[HSE06] vacancy-ordered double perovskite Cs2HfI6: theoretical min. direct gap = 3.20 eV, ρ = 4.72 g/cm³, energy relative to the most stable decomposition products = -77 meV per atom
[HSE06] KNa2CuO2 [I4mm, #107]: theoretical min. direct gap = 3.79 eV
[r2SCAN] AlMoO2(OH)2 [Fdd2, #43]: theoretical min. direct gap = 2.29 eV
[HSE06] Ba2LaAl2NbO9 [P-3m1, #164]: theoretical min. direct gap = 4.44 eV
[HSE06] IrCu3H6 [P-31c, #163]: theoretical min. direct gap = 2.38 eV
[HSE06] Ba3HgHf4O12 [I4/mmm, #139]: theoretical min. direct gap = 3.66 eV, ρ = 8.92 g/cm³, energy relative to the most stable decomposition products = 60 meV per atom
[r2SCAN] RbUBe4P4 [P4/mmm]: theoretical min. direct gap = 0.39 eV
[HSE06] orthorhombic GeS [Pnma, #62]: theoretical min. direct gap = 1.71 eV [observed: smallest direct gap = 1.7 eV (single crystal, 20 K, photoreflectance)]